Simulation summary

When Cs2SrClI3 (Immm) (on the lattice of Cs2CaClI3) is calculated with r²SCAN, the Voigt–Reuss–Hill shear modulus is 5.20 GPa, the Hill-averaged Young's modulus is 14.33 GPa, the Voigt-Reuss-Hill Poisson ratio ν_VRH is 0.378, the longitudinal wave velocity of the polycrystalline aggregate is 2.606 km s⁻¹ and the transverse sound velocity vt of the polycrystalline aggregate is 1.153 km s⁻¹. When DyHgPb (F-43m) is calculated with MACE-MPA-0 (machine-learned potential), the V/N is 29.6 A^3/atom. When Sc4RuCo (P4/mmm) (+1.5% biaxial strain in the (001) plane) is calculated with GGA-PBEsol, the magnetic moment is 0.11 Bohr magnetons per atom. When Pt2CuAl4 (C2/m) (on the lattice of Ni2CuAl4) is calculated with HSEsol, the N(E) within ~0.2 eV of EF is 0.231 states/eV per atom. When In4GaN4As (I-4m2) is calculated with r²SCAN, the V/N is 16.8 A^3/atom. When TiPt2Al5 (I4/mmm) is calculated with EAM (force field) (remark: doubtful: it relaxed to a cell whose proportions differ from the given one's by over 8%), the incompressibility is 127 GPa. We ran r²SCAN on CaMn2Sb2 (P-3m1) (+1% biaxial strain in the (0001) plane) (remark: not the ground state) and found that its N(E) within ~0.2 eV of EF is 0.589 states/eV per atom, its spin polarisation of the electronic states near the Fermi level is -17.54 % and its largest atomic spin magnetic moment is 4.005 Bohr magnetons. Measurements on unstrained CaMn2Sb2 (trigonal CaAl2Si2-type, P-3m1) find an ordered moment of 2.8 μB (for Mn, neutron diffraction). We ran r²SCAN on CoInAl2 (Cmcm) and found that its density ρ is 5.948 g/cm³, its average distance from each atom to its closest neighbor is 2.497 angstrom, its lattice constant a is 3.721 angstrom, its unit cell dimension b is 9.029 angstrom, its lattice parameter c is 7.568 angstrom and its mean distance d_avg of the 13 nearest atoms from the In site is 2.966 angstrom. We ran GGA-PBEsol on Ag6Si2O7 (P2/c) (+3% uniaxial strain along [010]) and found that its V/N is 13.3 A^3/atom. Measurements on unstrained Ag6Si2O7 (P2/c) find a volume of 13.57 Å³/atom (diffraction). When Lu3O4I (P4/mmm) (on the lattice of Lu3O4At) is calculated with PET-MAD-S 1.6 (machine-learned potential), the elastic stiffness constant C44 is 7.73 GPa and the Voigt-Reuss-Hill Poisson ratio ν_VRH is 0.276. When BeAg2SnTe4 (Fmm2) is calculated with r²SCAN, the N(E) within ~0.4 eV of EF is 0.193 states/eV per atom. We ran GW (G₀W₀@r²SCAN) on LaScAl2O6 (P-3m1) (+1.5% uniaxial strain along [11-20]) and found that its theoretical direct gap Eg,dir is 5.646 eV and its median energy of optical excitations is 11.30 eV. We ran GGA-PBEsol on Y4HfSi3O14 (R-3m) and found that its enthalpy of formation is -3.30 eV/atom. We ran GGA-PBEsol on HfTi2VN4 (Cm) and found that its N(E) within ~0.4 eV of EF is 0.469 states/eV per atom and its largest atomic spin magnetic moment is 0.568 Bohr magnetons. When GeCSn6 (Cmm2) is calculated with r²SCAN, the density ρ is 5.539 g/cm³, the average distance from each atom to its closest neighbor is 2.491 angstrom, the lattice constant a is 4.316 angstrom, the unit cell dimension b is 10.91 angstrom, the lattice parameter c is 10.14 angstrom and the Sn-site bond distance averaged over the first neighbor shell is 2.721 angstrom. We ran N12-SX on C6H8B2O4 (P-1) (-1.2% biaxial strain in the (010) plane) and found that its theoretical energy band gap is 4.31 eV. We ran r²SCAN on LaPd6Sb (P4/mmm) and found that its density ρ is 10.70 g/cm³, its average distance from each atom to its closest neighbor is 2.841 angstrom, its lattice constant a is 4.159 angstrom, its lattice parameter c is 8.069 angstrom and its mean distance d_avg of the 12 nearest atoms from the Sb site is 2.852 angstrom. When Ag3P11 (Cm) (-1% biaxial strain in the (100) plane) is calculated with r²SCAN, the lattice constant a is 13.03 angstrom, the unit cell dimension b is 7.499 angstrom, the lattice parameter c is 6.559 angstrom, the density ρ is 3.914 g/cm³, the average distance from each atom to its closest neighbor is 2.245 angstrom and the distance from phosphorus to the closest atom in its first coordination shell is 2.172 angstrom. In experiments on unstrained Ag3P11 (monoclinic, Cm), the density is 3.88 g/cm³ (X-ray density, X-ray diffraction). We ran HSE on BaLaTi2O6 (P4/mmm) (remark: doubtful: it includes the strain energy of another functional's geometry) and found that its enthalpy of formation is -3.36 eV/atom. When Li5IrO4 (C2/m) is calculated with MACE-MPA-0 (machine-learned potential) (remark: without LO-TO splitting), the highest optical phonon frequency at Γ is 541 cm-1. When SnZn2SeS2 (C2/m) is calculated with r²SCAN, the enthalpy of formation is -0.47 eV/atom. When LaYO3 (Imma) (+2% biaxial strain in the (100) plane) is calculated with HSE06+BSE, the index of refraction n at a wavelength of 589 nm accounting for electron-hole attraction is 2.132. When B4BiAsSb2 (Amm2) is calculated with vdW-DF2, the V/N is 19.1 A^3/atom. When MgAuSb (F-43m) (-1% biaxial strain in the (001) plane) is calculated with GGA-PBEsol, the V/N is 22.2 A^3/atom.